Calculated properties

* AlN in Fm-3m, -3% equibiaxial strain in (110): PBE (remark: without LO-TO splitting) highest zone-center phonon 565 cm⁻¹; vs measured: AlN (F-43m): highest zone-centre phonon = 646 cm⁻¹ (film, infrared spectroscopic ellipsometry)
* L10 GaTi, ε_[001] = +2.4%, uniaxial: r2SCAN density of states within about 0.2 eV of the Fermi level 0.608 states/eV per atom, mean Fermi velocity 4.740 10⁵ m/s, energy relative to the unstrained cell 3.513 meV/atom, uniaxial stress, positive in tension 3.374 GPa
* Rb2Mg2SbBi in P4mm, fixed K2Mg2SbBi cell: PBE mean distance to the nearest neighbour 3.196 Å, mean distance from the Rb site to its 9 nearest neighbours 3.774 Å
* Ga2O3 in R3m: GW (G₀W₀@PBE) calculated band gap 3.54 eV; vs measured: Ga2O3 (monoclinic, C2/m): band gap = 4.9 eV
* Al4PAs2Sb in P3m1: PET-MAD-S 1.6 (machine-learned potential) volume 23.9 Å³ per atom
* NbHf4N5 in R-3m, fixed Ti4NbN5 cell: PBE density of states within about 0.2 eV of the Fermi level 0.285 states/eV per atom
* RuZnP2 in R3m: PBE density of states within about 0.2 eV of the Fermi level 0.736 states/eV per atom, mean Fermi velocity 3.680 10⁵ m/s
* Zn2STe in P3m1: PBE volume 24.7 Å³ per atom